{"formula": "CoPd", "sg": "C2/m, no. 12", "case": "(100) in-plane biaxial strain of -1%", "lab value": "unstrained Co0.5Pd0.5 (alloy, Fm-3m): ordered moment = 1.97 μB (for Co, magnetic diffuse neutron scattering)", "xc": "PBE", "density of states within about 0.2 eV of the Fermi level [states/eV per atom]": 1.141, "mean Fermi velocity [10⁵ m/s]": 2.700, "spin polarisation near the Fermi level [%]": -77.74, "largest spin moment on one atom [μB]": 1.954, "energy relative to the unstrained cell [meV/atom]": 2.834, "mean in-plane stress, positive in tension [GPa]": -3.610}
{"formula": "Bi2Zn", "sg": "I4/mmm, no. 139", "xc": "PBE+D3(BJ)", "density of states within about 0.2 eV of the Fermi level [states/eV per atom]": 0.556}
{"formula": "MoCo2", "sg": "Fd-3m, no. 227", "case": "under biaxial strain of +2.4% in the (001) plane, other dimensions fixed", "xc": "PBEsol", "density of states within about 0.2 eV of the Fermi level [states/eV per atom]": 1.597, "spin polarisation near the Fermi level [%]": -34.15, "largest spin moment on one atom [μB]": 0.842, "mean in-plane stress, positive in tension [GPa]": 12.75}
{"formula": "Ge3Si2C", "sg": "Imm2, no. 44", "case": "at p = 5 GPa", "xc": "PBE+D3(BJ)", "density of states within about 0.2 eV of the Fermi level [states/eV per atom]": 0.089}
{"formula": "Si2CGe", "sg": "P3m1, no. 156", "case": "at p = 2 GPa", "xc": "revTPSS", "density of states within about 0.2 eV of the Fermi level [states/eV per atom]": 0.256, "mean Fermi velocity [10⁵ m/s]": 6.128}
{"formula": "TiSnS2Se2", "sg": "C2/m, no. 12", "case": "+3% strain along the [010] axis, no transverse cell relaxation", "xc": "PBEsol", "density of states within about 0.2 eV of the Fermi level [states/eV per atom]": 0.274}
{"formula": "Fe4CoPt3", "sg": "I4/mmm", "case": "+2.4% biaxial strain in the (001) plane, other dimensions held", "xc": "PBE", "density of states within about 0.2 eV of the Fermi level [states/eV per atom]": 0.935, "spin polarisation near the Fermi level [%]": -62.89, "largest spin moment on one atom [μB]": 2.929, "mean in-plane stress, positive in tension [GPa]": 8.686}
{"formula": "WTiO4", "sg": "Cmmm", "xc": "PBE+U", "density of states within about 0.2 eV of the Fermi level [states/eV per atom]": 0.653}
{"formula": "Pb2GeSn", "sg": "P3m1", "case": "at 3 GPa", "xc": "PBE", "density of states within about 0.2 eV of the Fermi level [states/eV per atom]": 0.383}
{"formula": "rock-salt manganese(II) oxide", "sg": "Fm-3m, no. 225", "lab value": "ordered moment = 5 μB (for Mn, neutron diffraction)", "xc": "r²SCAN", "remark": "not the ground state", "density of states within about 0.2 eV of the Fermi level [states/eV per atom]": 0.037, "spin polarisation near the Fermi level [%]": 42.03, "largest spin moment on one atom [μB]": 4.547}
{"formula": "BaAu4Bi2", "sg": "R-3m, no. 166", "xc": "PBE", "density of states within about 0.2 eV of the Fermi level [states/eV per atom]": 0.338}
{"formula": "Ti2SiTe6", "sg": "C2/m, no. 12", "case": "(001) in-plane biaxial strain of -2%", "xc": "rev-vdW-DF2", "density of states within about 0.2 eV of the Fermi level [states/eV per atom]": 0.453, "mean in-plane stress, positive in tension [GPa]": -2.008}
{"formula": "MgCu2HfO4", "sg": "P-6m2", "xc": "AM05", "remark": "doubtful", "density of states within about 0.2 eV of the Fermi level [states/eV per atom]": 0.480}
{"formula": "GeSb2S4", "sg": "R-3m, no. 166", "case": "under biaxial strain of +1% in the (0001) plane, other dimensions fixed", "xc": "rVV10", "density of states within about 0.2 eV of the Fermi level [states/eV per atom]": 0.457, "energy relative to the unstrained cell [meV/atom]": 1.871, "mean in-plane stress, positive in tension [GPa]": 1.263}
{"formula": "HgCuAs", "sg": "P4/nmm, no. 129", "case": "at p = 6 GPa", "xc": "PBE", "density of states within about 0.2 eV of the Fermi level [states/eV per atom]": 0.323}
{"formula": "BaCaCu2Si2", "sg": "Pmm2, no. 25", "case": "keeping the BaCaAu2Si2 lattice", "xc": "PBEsol", "density of states within about 0.2 eV of the Fermi level [states/eV per atom]": 0.653}
{"formula": "RuCuAl", "sg": "I4mm, no. 107", "xc": "LAK", "density of states within about 0.2 eV of the Fermi level [states/eV per atom]": 0.958, "mean Fermi velocity [10⁵ m/s]": 3.010}
{"formula": "ZrMoCN", "sg": "P3m1, no. 156", "case": "[11-20], [1-100] shear strain component = +3.38%", "xc": "LDA", "density of states within about 0.2 eV of the Fermi level [states/eV per atom]": 0.736, "mean Fermi velocity [10⁵ m/s]": 3.050}
{"formula": "YbSnWO6", "sg": "P4mm, no. 99", "xc": "r²SCAN", "remark": "doubtful", "density of states within about 0.2 eV of the Fermi level [states/eV per atom]": 0.048}
{"formula": "ordered W0.5Mo0.5N", "sg": "P63/mmc, no. 194", "case": "ε_[0001] = -0.75%, uniaxial", "xc": "PBEsol", "density of states within about 0.2 eV of the Fermi level [states/eV per atom]": 0.350, "energy relative to the unstrained cell [meV/atom]": 1.277, "uniaxial stress, positive in tension [GPa]": -5.220}
{"formula": "hcp Ni", "sg": "P63/mmc", "lab value": "Ni (fcc, Fm-3m): ordered moment = 0.6 μB (for Ni, 0 K, neutron diffraction)", "xc": "TPSS", "density of states within about 0.2 eV of the Fermi level [states/eV per atom]": 2.055, "mean Fermi velocity [10⁵ m/s]": 1.948, "spin polarisation near the Fermi level [%]": -83.93, "largest spin moment on one atom [μB]": 0.666}
{"formula": "VNiSi", "sg": "F-43m, no. 216", "xc": "PBEsol", "density of states within about 0.2 eV of the Fermi level [states/eV per atom]": 1.320, "mean Fermi velocity [10⁵ m/s]": 1.517, "spin polarisation near the Fermi level [%]": 73.70, "largest spin moment on one atom [μB]": 0.641}
{"formula": "AuCu3-type lanthanum tristannide", "xc": "r²SCAN", "remark": "doubtful", "density of states within about 0.2 eV of the Fermi level [states/eV per atom]": 0.559, "mean Fermi velocity [10⁵ m/s]": 6.609}
{"formula": "ZrVN2", "sg": "P4/mmm, no. 123", "case": "keeping the ZrNbN2 lattice", "xc": "PBEsol", "density of states within about 0.2 eV of the Fermi level [states/eV per atom]": 0.780}